Simulation summary

HSE06 predicts that Ni5PdSi3 (space group Amm2) (remark: doubtful: it includes the strain energy of another functional's geometry) has an enthalpy of formation of -0.6 eV/atom. HSE06 predicts that WNi3 (space group Pm-3n) (remark: without LO-TO splitting) has a highest Γ-point phonon frequency of 420 cm-1. GFN1-xTB (tight binding) predicts that TiO (space group Fm-3m) has a density of electronic states g(E) within roughly 0.2 eV on either side of the Fermi level of 3.726 states/eV per atom, an average vF of 1.189 10⁵ m/s and an E − E(P-62m) of 277.7 meV/atom. r2SCAN gives KTlI2 (space group R-3m) (at 2 GPa) an electron band mass of 0.40 m0. HSE06 gives andalusite (Al2SiO5) an enthalpy of formation of -3.1 eV/atom. In the lab, it shows a formation enthalpy of -2592 kJ/mol (298 K, NIST-JANAF thermochemical tables). PBEsol gives ordered Hg0.5Cd0.5Te (space group R3m) an enthalpy of formation of -0.3 eV/atom. r2SCAN gives Zr6AlGa2N3 (space group C2/m) an enthalpy of formation of -1.2 eV/atom. SevenNet-l3i5 (machine-learned potential) predicts that AgCuBr6 (space group R-3) (remark: doubtful: it relaxed to a cell whose proportions differ from the given one's by over 8%) has an average volume per atom of 28 Å³/atom. PET-OMat-S (machine-learned potential) predicts that Ta4RhFe3 (space group P4/mmm) has a C44 of 62.34 GPa, a Poisson's ratio (Voigt–Reuss–Hill average) of 0.387, a longitudinal wave speed cL in a polycrystal of 4.504 km s⁻¹, a polycrystalline transverse sound velocity of 1.936 km s⁻¹ and a ΘD (elastic) of 264.3 K. MACE-MPA-0 (machine-learned potential) predicts that TaAsSe (space group P4/nmm) has an average volume per atom of 18 Å³/atom. rev-vdW-DF2 gives Zr2PtS4Se2 (space group Cm) an enthalpy of formation of -1.2 eV/atom. PBEsol predicts that MoCo7 (space group Pmmm) (fixed FeCo7 cell) has a density of electronic states g(E) within roughly 0.2 eV on either side of the Fermi level of 1.278 states/eV per atom, a near-EF spin polarization of -36.49 % and a largest local magnetic moment (spin contribution) of 1.522 μ_B. r2SCAN gives Co4Ag (space group R-3m) a density of electronic states g(E) within roughly 0.2 eV on either side of the Fermi level of 0.675 states/eV per atom, a near-EF spin polarization of -62.06 % and a largest local magnetic moment (spin contribution) of 1.974 μ_B. optPBE-vdW predicts that Pb4SnSe2Te3 (space group R-3m) (remark: doubtful) has a hole effective mass (harmonic mean over directions) of 0.123 m0. LDA gives Fe4Pt (space group I4/m) (magnetic ordering: 120° spiral) a net spin moment of 0.0 Bohr magnetons per atom. PBEsol gives Fe2CuAlC (space group P4/mmm) an enthalpy of formation of 0.0 eV/atom. HSE06+D3 gives CO2-III (space group Cmce) (at 4 GPa) a lattice parameter along the a axis of 5.047 Å, a length of lattice vector b of 4.548 Å, a unit-cell parameter c of 6.192 Å, a crystallographic density Dx of 2.057 g/cm^3, a mean nearest-neighbor separation of 1.160 Å and a minimum first-shell coordination distance d_min of C of 1.160 Å. When CO2 (dry ice, Pa-3) at ambient pressure is measured, the density is 1560 kg/m³. PBEsol+DMFT gives Cr2Se3 (space group P-31c) a theoretical band gap of 0.0 eV. PBEsol predicts that LaCoGe (space group P4/nmm) (AFM, alternating (100) planes) has an average volume per atom of 20 Å³/atom. Experiment gives LaCoGe (P4/nmm) a volume of 20.60 Å³/atom (diffraction). SevenNet-0+D3(BJ) (machine-learned potential) gives C42F28 (space group P-1) (remark: doubtful: it relaxed to a cell whose proportions differ from the given one's by over 8%) a lowest optical phonon frequency at Γ (imaginary shown as negative) of 26.78 cm-1. BEEF-vdW gives YNi2Ga (space group P63/mmc) (-1.5% biaxial strain in the (0001) plane) an average volume per atom of 16 Å³/atom. MGGAC predicts that Au5Al2 (space group C2/c) has a density of electronic states g(E) within roughly 0.4 eV on either side of the Fermi level of 0.261 states/eV per atom. revTPSS gives C18H8S4 (space group P2_1/c) an electron band mass of 2.33 m0. r2SCAN predicts that Zr5Ru4Co (space group P4/mmm) (at 12 GPa) (remark: doubtful) has a density of electronic states g(E) within roughly 0.2 eV on either side of the Fermi level of 0.387 states/eV per atom.